According to DFT (r2SCAN), monoclinic KAsF4 (space group #5) ((001) in-plane biaxial strain of -0.75%) (remark: without LO-TO splitting) has a highest zone-center phonon frequency of 619 cm⁻¹.
At the hybrid DFT (HSE06) level, trigonal LaZrNi2Ge2 (space group #164) (remark: without LO-TO splitting) shows a highest zone-center phonon frequency of 243 cm⁻¹.
According to r2SCAN+D3(BJ), tetragonal Na3Cd2Cl7 (space group #139) (remark: without LO-TO splitting) has a highest zone-center phonon frequency of 294 cm⁻¹.
At the HISS level, anti-CdI2-type Ti2O (space group #164) (-2% axial strain in the [1-100] direction) (remark: without LO-TO splitting) shows a highest zone-center phonon frequency of 520 cm⁻¹.
According to rVV10, orthorhombic GeClF (space group #62) (remark: without LO-TO splitting) has a highest zone-center phonon frequency of 327 cm⁻¹.
At the DFT (PBEsol) level, tetragonal Na2MgGeSe4 (space group #82) (at 1 gigapascals) (remark: doubtful: it relaxed to a cell whose proportions differ from the given one's by over 8%; without LO-TO splitting) shows a highest zone-center phonon frequency of 323 cm⁻¹.
At the EAM (force field) level, Pt2Fe7 (space group P-31m) (remark: without LO-TO splitting) shows a highest zone-center phonon frequency of 261 cm⁻¹.
At the PET-OMat-S (machine-learned potential) level, orthorhombic MnP (space group #63) (remark: without LO-TO splitting) shows a highest zone-center phonon frequency of 462 cm⁻¹.
At the PET-MAD-S 1.6 (machine-learned potential) level, hexagonal ScPt2Zn3 (space group #191) ((0001) in-plane biaxial strain of +0.5%) (remark: without LO-TO splitting) shows a highest zone-center phonon frequency of 293 cm⁻¹.
According to DFT (PBEsol), orthorhombic Mn5Si (space group #65) (at 2 gigapascals) (remark: without LO-TO splitting) has a highest zone-center phonon frequency of 395 cm⁻¹.
According to DFT (PBEsol), tetragonal K2TeBr4I2 (space group #87) ((001) in-plane biaxial strain of -3%) (remark: without LO-TO splitting) has a highest zone-center phonon frequency of 184 cm⁻¹.
At the DFT (r2SCAN) level, orthorhombic Rh2Sn3Ge (space group #42) (remark: without LO-TO splitting) shows a highest zone-center phonon frequency of 239 cm⁻¹.
At the DFT (r2SCAN) level, monoclinic InGa3P2Sb2 (space group #6) (-4.5% axial strain in the [100] direction) (remark: without LO-TO splitting) shows a highest zone-center phonon frequency of 359 cm⁻¹.
At the DFT (r2SCAN) level, rhombohedral Sc3In2Al2N7 (space group #166) ((0001) in-plane biaxial strain of -1%) (remark: without LO-TO splitting) shows a highest zone-center phonon frequency of 728 cm⁻¹.
According to PET-OMat-S (machine-learned potential), monoclinic Ga2BN2Sb (space group #8) (remark: without LO-TO splitting) has a highest zone-center phonon frequency of 1340 cm⁻¹.
At the SOGGA level, rhombohedral SnZrCl6 (space group #148) (+0.8% axial strain in the [0001] direction) (remark: without LO-TO splitting) shows a highest zone-center phonon frequency of 322 cm⁻¹.
At the rVV10 level, monoclinic ZrMoS4 (space group #6) ((001) in-plane biaxial strain of -1.5%) (remark: without LO-TO splitting) shows a highest zone-center phonon frequency of 371 cm⁻¹.
At the DFT (r2SCAN) level, rhombohedral Hf2ZnAl3 (space group #166) (remark: without LO-TO splitting) shows a highest zone-center phonon frequency of 488 cm⁻¹.
At the DFT (PBEsol) level, Fr2CsBiH2F4 (space group I4/mmm) (remark: without LO-TO splitting) shows a highest zone-center phonon frequency of 1232 cm⁻¹.
At the DFT (PBEsol) level, MgSiO3 (space group R32) (at 4 GPa) (remark: without LO-TO splitting) shows a highest zone-center phonon frequency of 830 cm⁻¹. When MgSiO3 (R-3) at ambient pressure is measured, the highest zone-centre phonon is 802 cm⁻¹ (powder, 293 K, Raman spectroscopy).
According to DFT (r2SCAN), B19 TiPt (+1.5% axial strain in the [001] direction) (remark: without LO-TO splitting) has a highest zone-center phonon frequency of 258 cm⁻¹.
At the MACE-MPA-0+D3(BJ) (machine-learned potential) level, monoclinic GaCl (space group #12) (remark: doubtful: it relaxed to a cell whose proportions differ from the given one's by over 8%; without LO-TO splitting) shows a highest zone-center phonon frequency of 327 cm⁻¹.
At the SevenNet-0 (machine-learned potential) level, monoclinic SrTiNb2O8 (space group #12) (remark: without LO-TO splitting) shows a highest zone-center phonon frequency of 894 cm⁻¹.
At the DFT (PBEsol) level, LaBiO2Se (space group P21/m) (remark: without LO-TO splitting) shows a highest zone-center phonon frequency of 437 cm⁻¹.